ErVO3 in Pnma
functional: r²SCAN+U
average volume per atom: 11.0 Å³ per atom

Pd6Ag3Te in C2/m
functional: r2SCAN
modulus of rigidity (G): 33 GPa
Young modulus: 93 GPa

Ca2Ga4La in Immm
functional: r2SCAN
average volume per atom: 25.4 Å³ per atom

CsO8ScW2 in P-3m1
functional: HSE06, with r²SCAN's spin-orbit correction
calculated photodiode Eg: 5.73 eV

AlInP2 in P-4m2
functional: Boltzmann equation in r²SCAN
off-diagonal fraction κOD/κL at 300 K (BTE, r2SCAN): 0.13 %
max/min LTC anisotropy at 300 K (DFT-r2SCAN + BTE): 1.48
lowest principal lattice thermal conductivity at 300 K from the phonon Boltzmann equation with r2SCAN force constants: 28.47 W/m-K
mean relative spectral width of the phonon modes at 300 K from Boltzmann transport theory at the r²SCAN level: 0.54 %
average lattice thermal conductivity at 300 K (r2SCAN): 37.5 W/m-K

CN4O2Rb in C2/c
functional: HSE06
average volume per atom: 15.2 Å³ per atom
experimental value: volume 13.92 Å³/atom (153 K, diffraction)

Al5Ca5Sb in P-6m2
functional: r2SCAN
net magnetization: 0.00 μ_B/atom

Ca2HgS4Zn in I-42m
functional: r²SCAN+rVV10
E_f: -1.31 eV atom⁻¹

alpha-WB in I41/amd, gap: HSE06
functional: r²SCAN, with independent particles
absorber thickness for OD = 3 at λ = 193 nm: 40 nm
film refractive index at 193 nm: 2.45
film extinction coefficient at 193 nm: 2.59

potassium tetraborate (K2B4O7) in P-1
functional: PBE0
static relative permittivity: 6.6

Cu2GeMgTe4 in I-42m
functional: r2SCAN
optical dielectric constant calculated with r2SCAN: 12.50

scheelite-type potassium pertechnetate
functional: Boltzmann equation in r²SCAN
off-diagonal fraction κOD/κL at 300 K (BTE, r2SCAN): 24.83 %
max/min LTC anisotropy at 300 K (DFT-r2SCAN + BTE): 1.02
smallest principal value of the lattice thermal conductivity tensor at 300 K calculated with the r²SCAN functional: 0.89 W/m-K
mean relative spectral width of the phonon modes at 300 K from Boltzmann transport theory at the r²SCAN level: 6.23 %
direction-averaged lattice contribution to the thermal conductivity at 300 K from Boltzmann transport theory at the r2SCAN level: 0.90 W/m-K